DFT results

GGA-PBEsol predicts that Ba3P2O2Te6 [P-3m1] has a C44 of 7.20 GPa and a ν (Hill average) of 0.403. GGA-PBEsol predicts that Zr6AlC [R-3] has a ΔHf of -0.30 eV atom⁻¹. HISS predicts that ThCdNAs [R-3m] has a theoretical E_gap of 1.42 eV. HSE06 hybrid DFT predicts that Na2ZnSiSe2S2 [C2] (remark: doubtful: it relaxed to a cell whose proportions differ from the given one's by over 8%; without LO-TO splitting) has a maximum zone-center phonon frequency (no LO-TO splitting) of 521 cm⁻¹. MACE-MPA-0 (machine-learned potential) predicts that MnNi2CuN [P4/mmm] (remark: not the ground state; without LO-TO splitting) has a maximum zone-center phonon frequency (no LO-TO splitting) of 577 cm⁻¹. BEEF-vdW gives AgAl [Cmme] (remark: doubtful) a D(E) averaged from about 0.2 eV below to about 0.2 eV above EF of 0.283 states/eV per atom. PBEsol+D3 predicts that Cd2ZnSeTe2 [I-4m2] has a lowest zone-center optical phonon frequency (negative if imaginary) of 35.70 cm⁻¹. rVV10 gives Ta2CTe2 [R-3m] (remark: without LO-TO splitting) a maximum zone-center phonon frequency (no LO-TO splitting) of 521 cm⁻¹. GGA-PBEsol predicts that Ba3GeN [Pm-3m] (on the lattice of Ba3SnN) has a D(E) averaged from about 0.2 eV below to about 0.2 eV above EF of 1.369 states/eV per atom, a Drude plasma energy ħω_p averaged over directions of 2.891 eV and a (ρλ)_avg over directions of 15.45 10⁻¹⁶ Ω m². r2SCAN meta-GGA predicts that SrZn3Ga [I4mm] has a D(E) averaged from about 0.2 eV below to about 0.2 eV above EF of 0.407 states/eV per atom, a Drude plasma energy ħω_p averaged over directions of 5.859 eV, a basal-plane Drude plasma energy ħω_p of 5.710 eV, a c-axis Drude plasma frequency of 6.147 eV, a (ρλ)_avg over directions of 12.11 10⁻¹⁶ Ω m² and an ab-plane ρ × λ of 11.70 10⁻¹⁶ Ω m². SCAN+rVV10 predicts that ordered Cd0.5Zn0.5SiSb2 [I-4] (remark: doubtful) has an electron band mass of 0.04 m0. SevenNet-0 (machine-learned potential) gives BaSrCa2Sb2O [I4mm] (-2.4% biaxial strain in the (001) plane) a lowest zone-center optical phonon frequency (negative if imaginary) of 50.43 cm⁻¹. PET-OMAD-S (machine-learned potential) predicts that ordered MgSe0.6Te0.4 [Imm2] has a volume of 28.8 Å³ per atom. HSE06 hybrid DFT predicts that TaPd5 [Cmmm] has a theoretical E_gap of 0.00 eV. GGA-PBEsol gives Ca2RuZn3 [R-3m] a volume of 18.1 Å³ per atom. MACE-MPA-0 (machine-learned potential) gives Mg2Y [P6/mmm] a C44 of 22.91 GPa, a ν (Hill average) of 0.212, a longitudinal wave speed cL in a polycrystal of 4.943 km/s, a speed of sound (shear waves, polycrystal) of 2.989 km/s and a Debye temperature ΘD from the average sound velocity of 329.5 K. PET-OMat-S (machine-learned potential) gives Pd2In3 [P-3m1] (+2% uniaxial strain along [11-20]) a lowest zone-center optical phonon frequency (negative if imaginary) of 74.88 cm⁻¹. GGA-PBEsol gives NbIrSi [F-43m] (remark: doubtful) an orientationally averaged electronic relative permittivity εr,∞ of 21.11 and an orientationally averaged refractive index in the long-wavelength limit of 4.594. r2SCAN meta-GGA gives Rb2KAlF6 [P-3m1] a lowest zone-center optical phonon frequency (negative if imaginary) of 40.64 cm⁻¹. SOGGA11 predicts that LaAuGa6 [P4/mmm] has a ΔHf of -0.47 eV atom⁻¹. PET-OMAD-S (machine-learned potential) gives NaTlCdSe2 [C2/m] a bulk modulus B0 of 26 GPa. GGA-PBEsol gives TaTiSi [P-62m] a C33 of 269.9 GPa, a C44 of 121.8 GPa, a ν (Hill average) of 0.279, a longitudinal wave speed cL in a polycrystal of 5.917 km/s, a speed of sound (shear waves, polycrystal) of 3.277 km/s and a Debye temperature ΘD from the average sound velocity of 437.0 K. EAM (force field) gives NiCu2 [C2/m] (remark: without LO-TO splitting) a maximum zone-center phonon frequency (no LO-TO splitting) of 293 cm⁻¹. DFT-LDA predicts that titanium orthosilicate [I-4] (+1.5% biaxial strain in the (001) plane) has a theoretical lowest direct band-gap energy E_dir of 4.262 eV. optB88-vdW gives RhIn [R-3m] a volume of 17.3 Å³ per atom. When RhIn (Pm-3m) is measured, the volume is 16.32 Å³/atom (diffraction). optB86b-vdW gives CuGaZn [P4/nmm] (on the lattice of CuGaAl) a D(E) averaged from about 0.2 eV below to about 0.2 eV above EF of 0.350 states/eV per atom. HSE06 hybrid DFT gives Ag3Ge [Pm-3m] a D(E) averaged from about 0.2 eV below to about 0.2 eV above EF of 0.276 states/eV per atom and a ⟨vF⟩ of 12.52 10⁵ m/s. HSE06 hybrid DFT gives NaLiAg2HfS4 [P-42m] (-2% biaxial strain in the (001) plane) a theoretical lowest direct band-gap energy E_dir of 3.624 eV. r2SCAN+SOC gives FrGe2F5 [I4/mmm] a theoretical E_gap of 3.19 eV. HSE06 hybrid DFT predicts that In2Al2N3Sb [Pm] has a D(E) averaged from about 0.2 eV below to about 0.2 eV above EF of 0.078 states/eV per atom. GGA-PBEsol predicts that TaTi3C2 [Pm] has a volume of 13.0 Å³ per atom. HSE06 hybrid DFT gives magnesium boron nitride [P4/mmm] a Debye temperature ΘD from the average sound velocity of 687.3 K.